formula & space group & method & remark & result & measured \\
\hline
LaGaO$_{3}$ & Imma, no. 74 & PBEsol & - & G$_{Hill}$ 71.77 GPa; polycrystalline Young's modulus (Hill) 189.9 GPa; E − E(R$\bar{3}$c) -0.76 meV atom⁻¹; Poisson's ratio (Hill) 0.323; polycrystalline longitudinal elastic wave velocity v$_{l}$ 6.139 km s⁻¹ & - \\
Zr2GeSiS2 & P-4m2 & PBEsol & doubtful & G$_{Hill}$ 93.88 GPa; polycrystalline Young's modulus (Hill) 229.1 GPa; elastic stiffness coefficient c$_{11}$ 257.2 GPa; elastic stiffness coefficient c$_{12}$ 82.82 GPa; elastic stiffness coefficient c$_{13}$ 75.06 GPa; elastic stiffness coefficient c$_{33}$ 248.8 GPa & - \\
NbCo$_{6}$Ge$_{6}$ & P6/mmm, no. 191 & MACE-MPA-0 (machine-learned potential) & - & G$_{Hill}$ 77.04 GPa; polycrystalline Young's modulus (Hill) 201.8 GPa; elastic stiffness coefficient c$_{11}$ 281.8 GPa; elastic stiffness coefficient c$_{12}$ 129.7 GPa; elastic stiffness coefficient c$_{13}$ 100.3 GPa; elastic stiffness coefficient c$_{33}$ 368.7 GPa & - \\
Cd$_{2}$HgS$_{2}$Se & Imm2, no. 44 & PBE & - & G$_{Hill}$ 15.84 GPa; polycrystalline Young's modulus (Hill) 42.96 GPa & - \\
Cs$_{2}$RbF$_{3}$ & I4/mmm, no. 139 & SevenNet-l3i5 (machine-learned potential) & - & G$_{Hill}$ 10.95 GPa; polycrystalline Young's modulus (Hill) 27.86 GPa; elastic stiffness coefficient c$_{11}$ 35.33 GPa; elastic stiffness coefficient c$_{12}$ 15.80 GPa; elastic stiffness coefficient c$_{13}$ 11.44 GPa; elastic stiffness coefficient c$_{33}$ 36.16 GPa & - \\
ZrTi$_{2}$CrC$_{4}$ & C2/m, no. 12 & PET-OMat-S (machine-learned potential) & - & G$_{Hill}$ 145.8 GPa; polycrystalline Young's modulus (Hill) 360.2 GPa; Poisson's ratio (Hill) 0.236; polycrystalline longitudinal elastic wave velocity v$_{l}$ 8.627 km s⁻¹; transverse sound velocity v$_{t}$ of the polycrystalline aggregate 5.074 km s⁻¹; Debye temperature from elastic constants 764.0 K & - \\
Fe7Co5Ni2 & P2/m & EAM (force field) & - & G$_{Hill}$ 60.33 GPa; polycrystalline Young's modulus (Hill) 161.8 GPa; Poisson's ratio (Hill) 0.341; polycrystalline longitudinal elastic wave velocity v$_{l}$ 5.477 km s⁻¹; transverse sound velocity v$_{t}$ of the polycrystalline aggregate 2.689 km s⁻¹; Debye temperature from elastic constants 399.3 K & - \\
Ga3AlAs4 & P-4m2 & GFN1-xTB (tight binding) & - & G$_{Hill}$ 25.85 GPa; polycrystalline Young's modulus (Hill) 66.27 GPa; Poisson's ratio (Hill) 0.282; calculated Vickers hardness (empirical relation) 3.903 GPa; polycrystalline longitudinal elastic wave velocity v$_{l}$ 4.231 km s⁻¹; transverse sound velocity v$_{t}$ of the polycrystalline aggregate 2.332 km s⁻¹ & - \\
defect chalcopyrite CdGa$_{2}$S$_{4}$ & - & PBE+D3 & - & G$_{Hill}$ 21.96 GPa; polycrystalline Young's modulus (Hill) 56.18 GPa; elastic stiffness coefficient c$_{11}$ 61.08 GPa; elastic stiffness coefficient c$_{12}$ 30.65 GPa; elastic stiffness coefficient c$_{13}$ 35.60 GPa & - \\
ZrMoN$_{2}$ & P$\bar{6}$m2, no. 187 & PET-MAD-S 1.6 (machine-learned potential) & - & G$_{Hill}$ 27.65 GPa; polycrystalline Young's modulus (Hill) 79.70 GPa; Poisson's ratio (Hill) 0.441 & - \\
wurtzite LiBr & P6$_{3}$mc, no. 186 & PBE+D3(BJ) & - & G$_{Hill}$ 5.54 GPa; polycrystalline Young's modulus (Hill) 15.32 GPa; energy difference ΔE vs. the rock salt (B1) structure 72.87 meV atom⁻¹; Poisson's ratio (Hill) 0.382; polycrystalline longitudinal elastic wave velocity v$_{l}$ 3.146 km s⁻¹ & LiBr (Fm-3m): Poisson's ratio = 0.256 (298 K, isotropic value quoted from compiled elastic data), longitudinal speed of sound = 3.62 km/s (at 298 K); LiBr (NaCl structure, Fm-3m): Young's modulus = 37.67 GPa (polycrystal, 298 K, Voigt-Reuss-Hill average of single-crystal constants, from single-crystal elastic constants); LiBr (rock salt, Fm-3m): shear modulus = 15.06 GPa (295 K, Hill average of single-crystal elastic constants, ultrasonic pulse) \\
AuCuV$_{2}$Te$_{4}$ & P$\bar{6}$m2, no. 187 & PET-OMat-S (machine-learned potential) & - & G$_{Hill}$ 7.37 GPa; polycrystalline Young's modulus (Hill) 20.94 GPa; elastic stiffness coefficient c$_{11}$ 35.08 GPa; elastic stiffness coefficient c$_{12}$ 32.43 GPa; elastic stiffness coefficient c$_{13}$ 44.36 GPa; elastic stiffness coefficient c$_{33}$ 180.0 GPa & - \\
TaSiC$_{2}$ & P6$_{3}$mc, no. 186 & MACE-MPA-0 (machine-learned potential) & - & G$_{Hill}$ 49.43 GPa; polycrystalline Young's modulus (Hill) 134.8 GPa; elastic stiffness coefficient c$_{11}$ 244.8 GPa; elastic stiffness coefficient c$_{12}$ 108.2 GPa; elastic stiffness coefficient c$_{13}$ 139.3 GPa; elastic stiffness coefficient c$_{33}$ 225.3 GPa & - \\
Fe$_{2}$CoPt & Immm, no. 71 & PET-OMat-S (machine-learned potential) & - & G$_{Hill}$ 56.58 GPa; polycrystalline Young's modulus (Hill) 153.4 GPa; Poisson's ratio (Hill) 0.356; polycrystalline longitudinal elastic wave velocity v$_{l}$ 4.605 km s⁻¹; transverse sound velocity v$_{t}$ of the polycrystalline aggregate 2.180 km s⁻¹; Debye temperature from elastic constants 312.6 K & - \\
SnGeS2 & Cm & PBE & - & G$_{Hill}$ 21.58 GPa; polycrystalline Young's modulus (Hill) 53.73 GPa; Poisson's ratio (Hill) 0.245; polycrystalline longitudinal elastic wave velocity v$_{l}$ 3.746 km s⁻¹; transverse sound velocity v$_{t}$ of the polycrystalline aggregate 2.178 km s⁻¹ & - \\
ordered GeTe$_{0.5}$S$_{0.5}$ & P4/mmm, no. 123 & r2SCAN & - & G$_{Hill}$ 44.59 GPa; polycrystalline Young's modulus (Hill) 106.5 GPa; elastic stiffness coefficient c$_{11}$ 115.4 GPa; elastic stiffness coefficient c$_{12}$ 54.37 GPa; elastic stiffness coefficient c$_{13}$ 3.25 GPa; elastic stiffness coefficient c$_{33}$ 169.5 GPa & - \\
InGaAlSb3 & P3m1 & PET-OMat-S (machine-learned potential) & - & G$_{Hill}$ 22.53 GPa; polycrystalline Young's modulus (Hill) 57.40 GPa; elastic stiffness coefficient c$_{11}$ 75.15 GPa; elastic stiffness coefficient c$_{12}$ 27.26 GPa; elastic stiffness coefficient c$_{13}$ 22.80 GPa; elastic stiffness coefficient c$_{33}$ 84.81 GPa & - \\
NaCl-type ErS & - & SevenNet-l3i5 (machine-learned potential) & not the ground state & G$_{Hill}$ 33.43 GPa; polycrystalline Young's modulus (Hill) 90.38 GPa; elastic stiffness coefficient c$_{11}$ 202.3 GPa; elastic stiffness coefficient c$_{12}$ 51.25 GPa; elastic stiffness coefficient c$_{44}$ 17.98 GPa; Poisson's ratio (Hill) 0.352 & - \\
PbS & I4/mmm, no. 139 & r2SCAN+rVV10 & - & G$_{Hill}$ 33.03 GPa; polycrystalline Young's modulus (Hill) 83.84 GPa; energy difference ΔE vs. the rock salt (B1) structure 1.55 meV atom⁻¹; Poisson's ratio (Hill) 0.269 & PbS (Fm-3m): shear modulus = 34.3 GPa (treated as isotropic solid); PbS (galena, Fm-3m): Poisson's ratio = 0.28 (isotropic mean value for mineral); PbS (rock salt, Fm-3m): Young's modulus = 70.2 GPa (ultrasonic sound velocity) \\
Ga2Al2SnO8 & C2/m & SevenNet-0 (machine-learned potential) & - & G$_{Hill}$ 69.60 GPa; polycrystalline Young's modulus (Hill) 179.9 GPa; Poisson's ratio (Hill) 0.292; polycrystalline longitudinal elastic wave velocity v$_{l}$ 6.914 km s⁻¹; transverse sound velocity v$_{t}$ of the polycrystalline aggregate 3.744 km s⁻¹; Debye temperature from elastic constants 554.0 K & - \\
LuZnAlC$_{2}$ & P$\bar{4}$m2, no. 115 & PET-OMAD-S (machine-learned potential) & - & G$_{Hill}$ 71.77 GPa; polycrystalline Young's modulus (Hill) 182.7 GPa; elastic stiffness coefficient c$_{11}$ 274.0 GPa; elastic stiffness coefficient c$_{12}$ 75.98 GPa; elastic stiffness coefficient c$_{13}$ 42.89 GPa; elastic stiffness coefficient c$_{33}$ 336.5 GPa & - \\
PbNbO$_{3}$ & Pm$\bar{3}$m, no. 221 & MACE-MPA-0 (machine-learned potential) & - & G$_{Hill}$ 46.56 GPa; polycrystalline Young's modulus (Hill) 128.3 GPa; elastic stiffness coefficient c$_{11}$ 269.1 GPa; elastic stiffness coefficient c$_{12}$ 129.0 GPa; elastic stiffness coefficient c$_{44}$ 35.23 GPa; Poisson's ratio (Hill) 0.378 & - \\
In5Al2PAs6 & Imm2 & PET-OMat-S+D3(BJ) (machine-learned potential) & - & G$_{Hill}$ 29.21 GPa; polycrystalline Young's modulus (Hill) 75.40 GPa; Poisson's ratio (Hill) 0.290; calculated Vickers hardness (empirical relation) 4.411 GPa; polycrystalline longitudinal elastic wave velocity v$_{l}$ 4.452 km s⁻¹; transverse sound velocity v$_{t}$ of the polycrystalline aggregate 2.420 km s⁻¹ & - \\
Ta$_{2}$W$_{3}$MoC$_{6}$ & Cm, no. 8 & PET-OMat-S (machine-learned potential) & - & G$_{Hill}$ 213.1 GPa; polycrystalline Young's modulus (Hill) 527.9 GPa; Poisson's ratio (Hill) 0.238; polycrystalline longitudinal elastic wave velocity v$_{l}$ 6.707 km s⁻¹; transverse sound velocity v$_{t}$ of the polycrystalline aggregate 3.930 km s⁻¹; Debye temperature from elastic constants 586.1 K & - \\